Calculated properties

Task: estimate the EAM (force field) result for intermetallic Ta5TiWCo5 (space group No. 8) (remark: not the ground state).
Answer: bulk modulus 155 GPa

Q: What does PBEsol give for a neutral missing Sb atom in LaPt5Sb (lanthanum platinum antimonide) (space group No. 2) (42-atom simulation cell)?
A: The density of states within about 0.4 eV of the Fermi level is 0.603 states/eV per atom.

Q: What does HSE06 give for the (110) surface of SrAuP (space group P213) (9.3 Å film)?
A: The surface energy is 0.54 J/m².

Task: estimate the AM05 result for Nb on the Si site in magnesium orthosilicate (Mg2SiO4) (space group No. 164) (1-in-6 replacement) (remark: doubtful: it includes the strain energy of another functional's geometry).
Answer: substitution energy 3.63 eV

Q: What does r²SCAN+SOC give for a (11-20)-oriented intermetallic CaPtAl2 surface (space group No. 160) (8.6 Å thick film) (remark: doubtful: it includes the strain energy of another functional's geometry)?
A: The surface energy is 1.25 J/m².

In experiments on undoped HfS3 (monoclinic P2_1/m, P21/m), the band gap is 2.45 eV (single crystal, UV-VIS absorption).
Q: What does HSE06+D3(BJ) give for Al on the Hf site in hafnium trisulfide (HfS3) (space group No. 11) (1-in-8 replacement)?
A: The theoretical widest gap near the Fermi level is 0.959 eV, the theoretical gap between filled and empty levels is 0.668 eV, the net spin moment of the cell is 1 μB and the largest spin moment on one atom is 0.163 μB.

Q: What does SG4 give for a neutral Ag vacancy (site 3 of 3) in Ca2Ag4ZnAl3 (space group P-4m2) (30-atom cell)?
A: The density of states within about 0.4 eV of the Fermi level is 0.488 states/eV per atom.

Q: What does HSE06 give for Ta3WCo8 (space group P3m1)?
A: The density of states within about 0.4 eV of the Fermi level is 0.693 states/eV per atom.

Q: What does HISS give for Fe on the Ir site in intermetallic Ca4Ir (space group No. 221) (1-in-8 replacement) (remark: doubtful)?
A: The net spin moment of the cell is 2.895 μB.

Q: What does Stillinger-Weber (force field) give for ordered Cd0.6Zn0.4S0.2Se0.8 (space group No. 160)?
A: The shear modulus (Hill average) is 31.88 GPa, the Young's modulus (Hill average) is 81.33 GPa, the elastic constant C11 is 113.7 GPa, the elastic constant C12 is 41.07 GPa, the elastic constant C13 is 33.87 GPa and the elastic constant C33 is 100.5 GPa.

Task: estimate the WC result for Fe on the vanadium site (10-fold site) in SrV3O7 (strontium vanadium oxide) (space group No. 59) (16.7% Fe doping) (remark: doubtful: the moment doesn't fit the electron count, so bands are partly filled on this k-mesh).
Answer: theoretical widest gap near the Fermi level 0.518 eV and theoretical gap between filled and empty levels 0.000 eV

Task: estimate the r2SCAN result for In on the Ge site in Ba2GeAs2 (space group No. 14) (1-in-8 replacement).
Answer: net spin moment of the cell 1 μB and largest spin moment on one atom 0.094 μB

Task: estimate the HISS result for the (100) surface of Na2PtS2 (sodium platinum sulfide) (space group No. 36) (5.3 Å thick film) (remark: doubtful: the k-mesh, or the interpolation on it, may be too coarse).
Answer: electron affinity 4.66 eV

Q: What does HSE06 give for a (110)-oriented intermetallic Mg8La surface (space group No. 139) (13.6 Å thick film)?
A: The theoretical band gap is 0.00 eV.

Q: What does SOGGA11 give for a neutral missing Se atom (site 3 of 4) in Hf3TaSe8 (hafnium tantalum selenide) (space group No. 164) (36-atom cell, chemical potentials of the pure elements) (remark: doubtful: it includes the strain energy of another functional's geometry)?
A: The formation energy is 3.14 eV.

Task: estimate the r2SCAN result for a neutral missing Pd atom (next to 3 Au, 6 Pd and 3 Zn) in intermetallic Pd5Au2Zn2 (space group No. 12) (36-atom simulation cell).
Answer: density of states within about 0.4 eV of the Fermi level 0.457 states/eV per atom

Q: What does r2SCAN give for a neutral missing Zn atom (site 5 of 8) in ordered ZnS0.375Te0.625 (space group No. 6) (32-atom simulation cell)?
A: The theoretical widest gap near the Fermi level is 1.164 eV and the theoretical gap between filled and empty levels is 0.000 eV.

In experiments on undoped LiO (P63/mmc), the optical gap is 3.0 eV (powder, 295 K, UV/Vis diffuse reflectance).
Task: estimate the DD-PBE0 result for K substituting for Li in LiO (space group P42/mnm) (1 in 16).
Answer: theoretical widest gap near the Fermi level 7.776 eV and theoretical gap between filled and empty levels 7.776 eV

Q: What does SevenNet-l3i5 (machine-learned potential) give for Sn on the Ge site in copper germanium sulfide (Cu2GeS3) (space group No. 36) (1-in-6 replacement)?
A: The substitution energy is 0.02 eV.

Q: What does PBEsol give for Fe2La3B2N3 (space group No. 139)?
A: The formation energy is -1.01 eV per atom.

Task: estimate the PBEsol result for Y3Al2S6 (space group C2/m).
Answer: volume 19.8 Å³ per atom

Task: estimate the HSEsol result for a (100)-oriented GaIn2P2As surface (space group No. 119) (4.1 Å thick film).
Answer: ionization potential 5.53 eV

Task: estimate the LDA result for the (001) surface of ZrAgAl (space group Cmcm) (10.8 Å film).
Answer: work function 3.79 eV

Q: What does r²SCAN+D3(BJ) give for a neutral missing Se atom (site 1 of 5) in Ga5InSe5S (space group No. 8) (36-atom cell, chemical potentials of the pure elements)?
A: The formation energy is 3.32 eV.